DFT results

- CaF2-type nickel disilicide, uniaxially strained by -1.5% along [001]: PET-OMAD-S (machine-learned potential) cell volume per atom 13.0 Å3/atom; vs observed: unstrained NiSi2 (Fm-3m): volume 13.17 Å³/atom (diffraction)
- GdPd3P in P4/nmm: PBE+U cell volume per atom 17.9 Å3/atom